With PBEsol, we obtain for a sheet of SbVC2 (+2.4% biaxial strain in its plane) a strain-induced change in total energy of 17.79 meV/atom and a mean in-plane 2D stress (positive = tensile) of 5.111 N/m.

With PBEsol, we obtain for AuNi3In4 in P3m1 a mean density of states in a window of roughly ±0.2 eV centred on EF of 0.667 states/eV per atom.

With r2SCAN, we obtain for Ba3RuMnO7 in I4mm a net spin moment of 0.53 Bohr magnetons per atom.

With r2SCAN, we obtain for TiSiO4 (titanium orthosilicate) in F-43m, No. 216 a polycrystalline shear modulus in the Voigt-Reuss-Hill approximation of 27.72 GPa, a modulus of elasticity (Hill average) of 77.29 GPa, a Poisson's ratio (Voigt–Reuss–Hill average) of 0.394, an aggregate compressional wave velocity VP of 9.152 km/s and a transverse sound velocity vt of the polycrystalline aggregate of 3.827 km/s.

With PBEsol, we obtain for CsRbGa2BrCl5 in Imm2, No. 44 a computed minimum direct band gap of 1.879 eV.

With PBE, we obtain for thortveitite-type indium disilicate ((001) biaxial strain, ε = +2%) an electron effective mass m* of 0.33 m_e.

Calculations on Fe9CoPd2 in P4/mmm, No. 123 ((001) biaxial strain, ε = +1.5%) with EAM (force field) yield a strain-induced change in total energy of 2.969 meV/atom and a mean in-plane stress (negative in compression) of 2.648 GPa.

Calculations on Cu3VO4 (copper(I) vanadate) in I-42m, No. 121 with PET-OMat-S (machine-learned potential) yield a volume per atom of 12.0 Å^3/atom.

Calculations on ZrTaN2 in P-6m2, No. 187 (uniaxially strained by -1.5% along [11-20]) with PBE yield a volume per atom of 11.3 Å^3/atom.

Calculations on CsNaCl2 in Cmcm, No. 63 with PET-MAD-S 1.6 (machine-learned potential) yield a bulk modulus of 20 GPa.

Calculations on NaHZnSiO4 in P2_12_12_1, No. 19 ((100) biaxial strain, ε = +1.5%) with PBEsol yield an electron effective mass m* of 0.44 m_e.

Calculations on GeTe2 (germanium ditelluride) in P4_2/nmc, No. 137 with PBE+D3 yield a formation energy from the elements of 0.03 eV atom⁻¹.

Calculations on tetragonal silver gallium sulfide ((001) biaxial strain, ε = +1%) with LDA yield a strain-induced change in total energy of 0.837 meV/atom and a mean in-plane stress (negative in compression) of 0.702 GPa.

With MS2, we obtain for BaSrHf2O6 in P4/mmm, No. 123 an electron effective mass m* of 0.47 m_e.

With PBEsol, we obtain for MgCo6P4 in P-6m2, No. 187 (uniaxially strained by +1% along [0001]) a volume per atom of 11.0 Å^3/atom. Measurements on unstrained MgCo6P4 (P-6m2) find a volume of 11.62 Å³/atom (diffraction).

With PBE, we obtain for alpha-MnTe in P63/mmc a volume per atom of 23.2 Å^3/atom. Experimentally, it has a volume of 25.20 Å³/atom (diffraction).